Computed values

Experiment gives unstrained GeSe2 (amorphous, glass) an optical gap of 2.24 eV (approximate). MN15 predicts that germanium diselenide in I-42d, #122 (ε_biax = -3% in the (110) plane) has a calculated band gap of 4.1 eV.
DFT-HSE06 predicts that C3Si11 in R3m, #160 has a calculated band gap of 0.0 eV.
Experiment gives unstrained AgGaTe2 (chalcopyrite, I-42d) a band gap of 1.32 eV (direct). DFT-r2SCAN predicts that chalcopyrite silver gallium telluride (+3% biaxial strain in (110), no Poisson relaxation) has a calculated band gap of 0.6 eV.
HISS gives KLiCu2Br4 in I222, #23 (ε_[010] = +1%, uniaxial) a calculated band gap of 4.1 eV.
HISS predicts that CdInPSe in R3m, #160 has a calculated band gap of 1.8 eV.
DFT-HSE06 predicts that Cd3S2Se in R3m has a calculated band gap of 1.7 eV.
DFT-HSE06 predicts that Zn5S4Te in I-4, #82 has a calculated band gap of 3.0 eV.
rVV10 predicts that Ni2Te in Cmcm, #63 (ε_biax = +1% in the (010) plane) has a calculated band gap of 0.0 eV.
vdW-DF3-opt2 gives SbRh3 in Pm-3m, #221 (lattice parameters set to VRh3 values) a calculated band gap of 0.0 eV.
MS-B86bl predicts that MgRhN in P4_2/mmc, #131 has a calculated band gap of 0.0 eV.
DFT-HSE06 predicts that TiRhCu2 in P4/nmm, #129 has a calculated band gap of 0.0 eV.
r2SCAN+D3(BJ) gives AlAsSiSe in P3m1 (+2% uniaxial strain along [11-20]) a calculated band gap of 1.0 eV.
DD-RSH-CAM gives HfSn2GeO8 in Cmmm, #65 a calculated band gap of 4.9 eV.
DFT-PBEsol predicts that Ge3Si in P3m1, #156 (ε_biax = -2% in the (0001) plane) has a calculated band gap of 0.0 eV.
rVV10+SOC gives MoWSe2Te2 in P-6m2, #187 a calculated band gap of 0.5 eV.
DFT-HSE06 predicts that In2BP3 in I-4m2, #119 (ε_biax = -2.4% in the (001) plane) has a calculated band gap of 0.9 eV.
DFT-HSE06 predicts that Sc2AsPSe6Te2 in P1, #1 has a calculated band gap of 1.1 eV.
HSE03 predicts that Sr2Ca4P3At3 in C2/m, #12 has a calculated band gap of 2.3 eV.
Experimentally, RuAl (Pm-3m) has a band gap of 0 eV (metallic, no gap). rMS-RPBEl gives B2 ruthenium aluminide in Pm-3m, #221 a calculated band gap of 0.0 eV.
BEEF-vdW predicts that Ca3MgCuAg in I4/mmm, #139 has a calculated band gap of 0.0 eV.
PBEsol+D3(BJ) gives gamma-germanium nitride (ε_[111] = +3%, uniaxial) a calculated band gap of 1.8 eV.
DFT-PBEsol predicts that Hf3NiIr2Cu3Al3 in Imm2, #44 has a calculated band gap of 0.0 eV.
DFT (LDA) gives Cs2ZnSnCl6 in Fm-3m a calculated band gap of 1.7 eV.
r2SCANh gives Al2S2Se in Imm2 a calculated band gap of 2.2 eV.